{"formula": "LiHfIrSi", "sg": "F-43m", "xc": "HSE06", "calculated smallest direct gap [eV]": 3.091}
{"formula": "AlN", "sg": "P42/mnm, No. 136", "observed": "AlN (P63mc): volume = 10.43 Å³/atom (diffraction)", "xc": "MEAM (force field)", "remark": "doubtful: it relaxed to a cell whose proportions differ from the given one's by over 8%", "mean atomic volume [Å^3/atom]": 10.8}
{"formula": "V3Li2NaO6", "sg": "Cm, No. 8", "xc": "r2SCAN+rVV10", "E_f [eV atom⁻¹]": -2.52}
{"formula": "Al2ZnW", "sg": "I-4m2, No. 119", "case": "-2% (001) biaxial strain", "xc": "HSE06", "mean atomic volume [Å^3/atom]": 14.1}
{"formula": "Hg3CdTe4", "sg": "Amm2, No. 38", "case": "strained +1.8% in shear between [001] and [100]", "xc": "PBEsol", "E(ε) − E(0) [meV atom⁻¹]": 0.633, "tangential stress [GPa]": 0.347}
{"formula": "Zn2Be2MgSe5", "sg": "R3m, No. 160", "case": "fixed MgBe2Zn2S5 cell", "xc": "TASK", "calculated smallest direct gap [eV]": 4.323}
{"formula": "BiCdCs", "sg": "P4/nmm, No. 129", "case": "strained +3.6% in shear between [100] and [001]", "xc": "BEEF-vdW", "calculated bandgap [eV]": 0.00}
{"formula": "Mg3Al2O6", "sg": "R3m", "xc": "LDA", "hole conductivity effective mass (directional harmonic mean) [m_0]": 3.308}